Compound & Space group & Functional & ρ(300 K) [μΩ·cm] & lab value \\
\hline
Ba5Al5Pb & P-6m2 & PBEsol + SOC & 100.0 & - \\
Y$_{3}$Ru$_{4}$Si$_{12}$ & Cmce & PBEsol & 120.0 & - \\
LaMg$_{2}$Sb$_{2}$ & P$\bar{3}$m1 & r²SCAN & 63.0 & - \\
Mo2GaC MAX phase & P63/mmc & r²SCAN & 32.0 & - \\
tetrapalladium sulfide & P$\bar{4}$2$_{1}$c & r²SCAN & 58.0 & - \\
triiron aluminide & Fm$\bar{3}$m & PBEsol & 16.0 & resistivity = 80 μΩ cm \\
Heusler AgAuZn$_{2}$ & - & PBEsol + SOC & 7.2 & - \\
Mg$_{3}$Ni$_{2}$Al & Fd$\bar{3}$m & r²SCAN & 9.9 & - \\
ErPtSn & P$\bar{6}$2m & r²SCAN & 30.0 & - \\
B2 ruthenium aluminide & - & r²SCAN & 6.8 & resistivity = 14.3 μΩ cm (polycrystal, 300 K, van der Pauw) \\
ZrCuGe$_{2}$ & P4/nmm & r²SCAN & 24.0 & - \\
SrCu$_{2}$Si$_{2}$ & I4/mmm & r²SCAN & 10.0 & - \\